Sn5S6Te4 (P3m1), -0.8% biaxial strain in the (0001) plane; r2SCAN+D3(BJ); V/N 26.3 Å^3/atom
CaMgAg2Au3 (C2); DFT (PBEsol) (remark: doubtful); average DOS within approximately ±0.2 eV of the Fermi level 0.351 states/eV per atom
C8H7AsO2 (P21); rVV10; V/N 11.1 Å^3/atom
body-centered tetragonal niobium(IV) oxide (I41/a), -0.5% biaxial strain in the (001) plane; rev-vdW-DF2; V/N 11.8 Å^3/atom [expt.: unstrained NbO2 (I41/a): volume 11.69 Å³/atom (diffraction)]
AgHg2GaTe4 (I-42m), -0.75% biaxial strain in the (001) plane; revPBE0; calculated minimum direct band gap 1.179 eV
InGaSSe2 (P3m1); r2SCAN+rVV10; density 5.419 g/cm^3; mean nearest-neighbor separation 2.589 Å; unit cell dimension a 3.773 Å; lattice parameter c 9.310 Å; average distance from the Ga site to its 6 nearest neighbors 2.618 Å
C10H4Cl5NO2S (P-1), -1% uniaxial strain along [001]; rev-vdW-DF2; V/N 14.9 Å^3/atom [expt.: unstrained C10H4Cl5NO2S (P-1): volume 15.86 Å³/atom (294 K, diffraction)]
SrAuSe2 (C2/m); DFT-LDA; calculated Eg 0.00 eV